{"formula": "BiSbTe₃", "sg": "R3m", "xc": "DFT-HSE06", "calculated band gap [eV]": 0.6}
{"formula": "GaInNSb(112̄0)", "sg": "R3m", "case": "d_slab = 3.9 Å", "xc": "DFT-PBEsol", "electron affinity [eV]": 3.7}
{"formula": "alpha-Li₂O", "xc": "HSE06@PBE", "calculated band gap [eV]": 6.7, "experiment": "band gap = 8.0 eV (single crystal)"}
{"formula": "gamma-GaSe", "sg": "R3m", "case": "sheet, 2 layers", "xc": "PBE+D3(BJ)", "cleavage energy [J/m2]": 0.3}
{"formula": "ordered Hf₀.₅Ti₀.₅Si", "case": "(100) slab, ca. 7 Å thick, in the ordered crystal's own setting, outermost Ti sites occupied by V", "xc": "DFT-PBE", "mean distance to the nearest neighbour [Å]": 2.488, "height between the outermost atoms [Å]": 5.771, "distance from a replaced site to the nearest atom of the rest of the film [Å]": 2.425}
{"formula": "ordered Ge₀.₅Si₀.₅O₂(110)", "sg": "C222₁", "case": "d_slab = 15.2 Å", "xc": "DFT-r2SCAN", "ionization potential [eV]": 8.6}
{"formula": "Al₂GaInSe₃Te", "sg": "Cm", "xc": "PBE+D3(BJ)", "calculated band gap [eV]": 1.0}
{"formula": "Ge3SiO8", "sg": "P2/m", "xc": "DFT-r2SCAN", "bulk modulus [GPa]": 266}
{"formula": "PbSi2Ge3", "sg": "I-4m2", "case": "(100) surface, 8.2 Å film", "xc": "DFT-PBE", "work function [eV]": 4.5}
{"formula": "BaNa₂S₂", "sg": "P3̄m1", "case": "neutral Na vacancy, supercell size: 30 atoms", "xc": "DFT-PBE", "remark": "doubtful", "net spin moment of the cell [μB]": 0.301, "largest spin moment on one atom [μB]": 0.023}
{"formula": "InNaSe₂", "sg": "R3̄m", "xc": "DFT-PBEsol", "volume [Å³/atom]": 24, "experiment": "volume = 23.79 Å³/atom (diffraction)"}
{"formula": "In5N2P3", "sg": "R3m", "case": "(11-20) surface, 7.8 Å film", "xc": "r2SCAN+D3(BJ)", "calculated band gap [eV]": 0.9}